First-principles data

pyrite-type CdSe2 by DFT (r2SCAN) -> lattice constant a 6.682 Å [observed: a = 6.615 Å]
Na2TlFeO4 (P2/m), Al substituting for Tl, 1 in 4 by DFT (r2SCAN) -> lattice constant a 5.441 Å, lattice constant b 3.153 Å, lattice constant c 5.691 Å, mean distance from the doped site to its 6 nearest neighbours 1.974 Å, change in volume per atom -4.079 %
CsKZnSn (P21/m), neutral vacancy on the Sn sublattice, supercell size: 32 atoms by r2SCAN+D3(BJ) -> net spin moment of the cell 0.000 μB, largest spin moment on one atom 0.021 μB
(010)-oriented Tl2Cu2HfSe4 surface (C2/m), d_slab = 7.7 Å by DFT-PBEsol -> ionization potential 5.0 eV